First-principles data

La2NAs [P4/nmm, no. 129] / r2SCAN / volumetric mass density 6.100 g cm⁻³ / average nearest-neighbor distance 2.567 angstrom / a-axis length 4.670 angstrom / cell parameter along the c axis 9.155 angstrom / As-site bond length averaged over the 14 nearest neighbours 3.566 angstrom
Ni-Al-Sn compound NiAlSn [I4mm, no. 107] / PBEsol / volumetric mass density 6.793 g cm⁻³ / average nearest-neighbor distance 2.575 angstrom / a-axis length 2.968 angstrom / cell parameter along the c axis 11.34 angstrom / Ni-site bond length averaged over the 14 nearest neighbours 2.924 angstrom
Hf-Ti-Nb-Pb compound HfTiNbPb [P4mm, no. 99] / r2SCAN / volumetric mass density 10.86 g cm⁻³ / average nearest-neighbor distance 2.922 angstrom / a-axis length 3.536 angstrom / cell parameter along the c axis 6.436 angstrom / Pb-site bond length averaged over the 14 nearest neighbours 3.210 angstrom
Cs4NiO4 (cesium nickel oxide) [C2/m, no. 12] / r2SCAN / volumetric mass density 5.146 g cm⁻³ / average nearest-neighbor distance 2.323 angstrom / a-axis length 10.26 angstrom / length of lattice vector b 6.639 angstrom / cell parameter along the c axis 6.558 angstrom / conventional unit-cell parameter β 109.0 deg
Mg3CoO6 (magnesium cobalt oxide) [R-3, no. 148] / r2SCAN / volumetric mass density 3.773 g cm⁻³ / average nearest-neighbor distance 1.891 angstrom / a-axis length 8.392 angstrom / cell parameter along the c axis 9.865 angstrom / Co-site bond length averaged over the 6 nearest neighbours 1.833 angstrom
Ag4Cu3Al [I4/mmm] / r2SCAN / volumetric mass density 9.112 g cm⁻³ / average nearest-neighbor distance 2.718 angstrom / a-axis length 3.957 angstrom / cell parameter along the c axis 15.11 angstrom / Ag-site bond length averaged over the 12 nearest neighbours 2.756 angstrom
BTO [I4/m, no. 87] / r2SCAN / volumetric mass density 5.074 g cm⁻³ / average nearest-neighbor distance 1.977 angstrom / a-axis length 12.60 angstrom / cell parameter along the c axis 3.847 angstrom / Ba-site bond length averaged over the 5 nearest neighbours 2.638 angstrom [experiment: BaTiO3 (tetragonal, P4mm): density 5.9988 g/cm³ (single crystal, 298 K)]
Mn3SeO8 [P2] / r2SCAN (remark: not the ground state) / volumetric mass density 5.293 g cm⁻³ / average nearest-neighbor distance 1.874 angstrom / a-axis length 4.436 angstrom / length of lattice vector b 5.356 angstrom / cell parameter along the c axis 4.911 angstrom / conventional unit-cell parameter β 91.36 deg
BaSnHf2O6 (barium tin hafnium oxide) [Pmm2, no. 25] / r2SCAN / volumetric mass density 8.232 g cm⁻³ / average nearest-neighbor distance 2.153 angstrom / a-axis length 4.144 angstrom / length of lattice vector b 8.285 angstrom / cell parameter along the c axis 4.165 angstrom / Sn-site bond length averaged over the 4 nearest neighbours 2.379 angstrom
Ti-Ni-Al compound Ti6NiAl [Pm-3, no. 200], (001)-plane biaxial strain: +1% / r2SCAN / volumetric mass density 4.873 g cm⁻³ / average nearest-neighbor distance 2.517 angstrom / minimum first-shell distance around Al 2.809 angstrom / longest center-to-vertex distance in the Al coordination polyhedron 2.846 angstrom / lattice strain perpendicular to the (001) planes -0.860 %
Heusler NbNi2Sn / r2SCAN / volumetric mass density 9.399 g cm⁻³ / average nearest-neighbor distance 2.663 angstrom / a-axis length 6.149 angstrom / Nb-site bond length averaged over the 8 nearest neighbours 2.663 angstrom [experiment: density 9.34 g/cm³ (AlCu2Mn type, powder, X-ray density), a = 6.16 Å (experimental value quoted from Boff 1996)]
ZrPdSi3 (zirconium palladium silicide) [P2/m, no. 10] / r2SCAN / volumetric mass density 5.665 g cm⁻³ / average nearest-neighbor distance 2.420 angstrom / a-axis length 4.104 angstrom / length of lattice vector b 3.806 angstrom / cell parameter along the c axis 10.74 angstrom / conventional unit-cell parameter β 99.95 deg
rhombohedral antimony / r²SCAN+D3(BJ) / volumetric mass density 6.600 g cm⁻³ / average nearest-neighbor distance 2.916 angstrom / a-axis length 4.328 angstrom / cell parameter along the c axis 11.33 angstrom / Sb-site bond length averaged over the 3 nearest neighbours 2.916 angstrom [experiment: density 6.6 g/cm³ (rhombohedral), a = 4.307, c = 11.273 Å (rhombohedral, hexagonal axes)]
Na2BaNb2O7 [I4/mmm] / r2SCAN / volumetric mass density 4.979 g cm⁻³ / average nearest-neighbor distance 2.078 angstrom / a-axis length 4.049 angstrom / cell parameter along the c axis 19.57 angstrom / Na-site bond length averaged over the 4 nearest neighbours 2.220 angstrom
Ge5SSe5Te4 [P3m1, no. 156] / r²SCAN+D3(BJ) / volumetric mass density 5.873 g cm⁻³ / average nearest-neighbor distance 2.629 angstrom / a-axis length 3.651 angstrom / cell parameter along the c axis 31.84 angstrom / Ge-site bond length averaged over the 6 nearest neighbours 2.648 angstrom
Rb2CaHgF6 [Fm-3m] / PBEsol / volumetric mass density 4.827 g cm⁻³ / average nearest-neighbor distance 2.406 angstrom / a-axis length 8.976 angstrom / Ca-site bond length averaged over the 6 nearest neighbours 2.204 angstrom